Formula; Symmetry; System; Functional; Remark; Result; experiment
Br₂Mg; P3̄m1, trigonal; -; r2SCAN+D4; -; formation energy per atom -1.73 eV per atom; formation enthalpy = -123.7 kcal/mol (CdI2 type, 298 K)
CaCl2-type CaBr2; Pnnm; -; DFT-PBE; -; atomic volume 34.0 Å^3/atom; volume = 32.74 Å³/atom (diffraction)
CrB-type HfPt; -; -; PBE+D3; -; atomic volume 18.4 Å^3/atom; HfPt (Pm-3m): volume = 16.85 Å³/atom (diffraction)
bromellite (BeO); -; -; HSEsol; the highest of several in any direction; ω_LO(Γ) 1132 1/cm; zone-centre LO phonon = 1095 cm⁻¹ (wurtzite, single crystal, E1)
CsCl-type IrZr; -; -; BEEF-vdW; -; cell length a 3.313 Å; a = 3.318 Å (B2)
Na7Co2O6; C2/c; -; r2SCAN+rVV10; -; "μ_spin(Co) 2.48 Bohr magnetons; μ_spin(O) 0.26 Bohr magnetons"; -
corundum-type Ti2O3; R-3c; -; r2SCAN+rVV10; -; "longitudinal elastic wave velocity 8.86 km/s; shear wave velocity 4.56 km/s; θ_Debye 699 K"; longitudinal speed of sound = 8.535 km/s (α-Al2O3 type, 296 K, Hill average of single-crystal constants, ultrasonic pulse), transverse speed of sound = 4.529 km/s (α-Al2O3 type, 300 K, Hill average of single-crystal constants, ultrasonic pulse), Debye temperature = 674 K (calorimetric, specific heat)
AgCs₂F₄; Cmce, orthorhombic; -; LAK; -; μ_spin(Ag) 0.57 Bohr magnetons; -
Ba₃Dy₂P₄S₁₆; Pbcn, orthorhombic; at the r2SCAN geometry; G0W0 from r2SCAN; 4f levels left out; computed E_gap 4.13 eV; -
alpha-CuN₃; -; at the r2SCAN geometry; mTASK; -; computed E_gap 1.80 eV; band gap = 4.17 eV
wolframite-type FeO₄W; -; -; DFT-PBEsol; -; formation energy per atom -1.81 eV per atom; formation enthalpy = -1155 kJ/mol (298 K)
LuNaS₂; R3̄m, rhombohedral; -; vdW-DF2; -; atomic volume 22.9 Å^3/atom; volume = 21.49 Å³/atom (293 K, diffraction)